DFT results

## AlGaV2O8 (C2/m)
SevenNet-l3i5 (machine-learned potential) results
volume: 12 Å^3/atom

## O5 Ta2 (No. 65)
HISS results
volume: 14 Å^3/atom
measured: O5 Ta2 (Pmmm): volume = 12.73 Å³/atom (diffraction)

## Ge1 Si4 Sn1 (No. 44)
PBEsol results
volume: 23 Å^3/atom

## Mg1 Rh1 Zr2 (No. 99)
MS-B86bl results
volume: 20 Å^3/atom

## ordered Mg0.25Zn0.75Te0.75Se0.25 (No. 38)
HSE06 results
volume: 29 Å^3/atom

## Co2 Mn1 Sn1 (No. 123)
HSEsol results
remark: doubtful
volume: 14 Å^3/atom
measured: Co2 Mn1 Sn1 (Fm-3m): volume = 13.57 Å³/atom (diffraction)

## Hg3 Se1 Te2 (No. 156)
r2SCAN results
volume: 33 Å^3/atom

## In4P3Sb (Pmm2)
r2SCAN results
volume: 28 Å^3/atom

## AlB5Sb5As (Pm)
HSE06 results
volume: 19 Å^3/atom

## Al1 As3 Ga2 (No. 22)
HISS results
volume: 18 Å^3/atom

## Sr2Se3 (I41md)
PET-OMat-S (machine-learned potential) results
volume: 29 Å^3/atom

## ordered MgS0.2Se0.8 (No. 160)
r2SCAN results
volume: 26 Å^3/atom

## Ir7 Ti1 (No. 225)
HSE06 results
volume: 14 Å^3/atom

## B3N2As (R32)
LDA results
volume: 13 Å^3/atom

## ordered BeMgSe0.5Te1.5 (No. 115)
HSE06 results
volume: 26 Å^3/atom

## ordered Cs0.5Li0.5H2N (No. 6)
PET-OMAD-S (machine-learned potential) results
volume: 13 Å^3/atom

## Ca1 Hf1 N2 (No. 141)
HSE06 results
volume: 13 Å^3/atom

## C1 Cr2 La1 Si2 (No. 123), +1% uniaxial strain along [001]
HSE06 results
volume: 14 Å^3/atom

## N2 W1 (No. 187)
PET-OMat-S+D3(BJ) (machine-learned potential) results
volume: 10 Å^3/atom
measured: N2 W1 (R-3m): volume = 13.18 Å³/atom (diffraction)

## Ge1 Sb2 Sc2 Te7 (No. 164), -1% biaxial strain in the (0001) plane
rVV10 results
volume: 32 Å^3/atom

## cubic CdF2
PBEsol results
volume: 13 Å^3/atom
measured: volume = 13.03 Å³/atom (diffraction)

## Al2 As2 Cs2 S1 (No. 12), at 2 GPa
HSE06 results
volume: 28 Å^3/atom

## Ti2 W5 (No. 166)
OFR2 results
volume: 16 Å^3/atom

## Cd1 Pb2 Sn1 Te4 (No. 160)
r2SCAN results
volume: 32 Å^3/atom